Simulation summary

formula & space group & case & theory & remark & calculated band gap [eV] & lab value \\
\hline
VHfO4 & - & (001) film, approximately 10 Å in thickness, {110}-oriented with respect to the parent tetragonal axes & HSE06 & doubtful & 1.4 & - \\
ferrous fluoride & - & (001) film, approximately 10 Å thick, with Cl on the outermost F sites & HSE06 & - & 3.2 & - \\
Ti2Ge & P4/nmm, tetragonal & - & HSE06 & - & 0.0 & - \\
CaPtAl & - & (100) film, about 7 Å thick, with Sn for the outermost Al & HSE06 & - & 0.0 & - \\
BiLaO2Br2 & P4mm, tetragonal & - & TASK & - & 3.4 & - \\
AlPdZr2 & P4/mmm, tetragonal & (110) face, 10.6 Å thick film & PBEsol & - & 0.0 & - \\
YScSb2 & - & (001) film, about 8 Å thick ({110} on the underlying cubic axes) & WC+SOC & - & 0.0 & - \\
HgCu2GeSSe3 & Cm, monoclinic & (010) face, 4.0 Å thick film & r2SCAN & - & 1.3 & - \\
In2PAs & P-6m2 & - & r²SCAN+rVV10 & - & 0.0 & - \\
IrMn2Hf3 & P4/mmm, tetragonal & - & GAM & - & 0.0 & - \\
CuLa3 & Imm2, orthorhombic & - & r2SCAN & - & 0.0 & - \\
Pt5W & Cmmm, orthorhombic & (010) face, 11.7 Å thick film & HSE12s & - & 0.0 & - \\
Tl2Na3Br5 & C2/m, monoclinic & (100) face, 6.3 Å thick film & mBEEF & - & 3.7 & - \\
Al2Sr3Ge2 & Immm, orthorhombic & (010) face, 7.2 Å thick film & HISS & - & 0.0 & - \\
PtFeTi2N & Cmmm, orthorhombic & - & HSE06 & - & 0.0 & - \\
Au2NiLa & Cmcm, orthorhombic & (110) face, 11.5 Å thick film & WC & - & 0.0 & - \\
lanthanum diantimonide & P21/c, monoclinic & (010) face, 7.3 Å thick film & HISS & - & 0.0 & bulk LaSb2 (Cmce): band gap 0 eV (a metal, no gap) \\
NbTe2 & P63/mmc & sheet, 2 layers & HISS & - & 0.0 & bulk NbTe2 (C2/m): band gap 0 eV (a metal, no gap) \\
AlGa2Ru3 & Cmmm, orthorhombic & - & HSE06 & - & 0.0 & - \\
Co3Ti2Ge & P63/mmc, hexagonal & (10-10) face, 12.5 Å thick film & HISS & - & 0.0 & - \\
NbRh & P2/m & - & HSE06 & - & 0.0 & NbRh (L1_0, P4/mmm): band gap 0 eV (a metal, no gap) \\
Co2NbMg & P4/mmm, tetragonal & - & PBEsol+DMFT & - & 0.0 & - \\
dibarium silicide & Pnma, orthorhombic & (001) face, 19.9 Å thick film & HSE12s & - & 0.2 & - \\
BiPr2O2 & I4/mmm, tetragonal & (101) face, 3.8 Å thick film & r2SCAN & - & 0.0 & - \\
MgGa2 & - & (0001) film, about 10 Å thick, with Sn for the outermost Ga & HSE06 & - & 0.0 & - \\
TiHf2Se6 & P-31m, trigonal & sheet, 2-layer-thick film & HSE06+D3 & - & 0.8 & - \\
Al3NiPtRu & P4mm, tetragonal & (110) face, 4.3 Å thick film & HISS & - & 0.0 & - \\
Ga12Mg & Im-3, cubic & (001) face, 7.7 Å thick film & HSE06 & - & 0.0 & - \\
SnCaSr & F-43m, cubic & (110) face, 13.6 Å thick film & SCAN & - & 0.5 & - \\
Cu5AgNi & I4mm, tetragonal & (100) face, 6.6 Å thick film & LDA & - & 0.0 & - \\
Bi3SbGa2Te9 & Cm, monoclinic & - & HSE03 & - & 0.5 & - \\
Mg2GeSiO6 & P21/c, monoclinic & (010) face, 7.6 Å thick film & HSE06 & - & 4.4 & - \\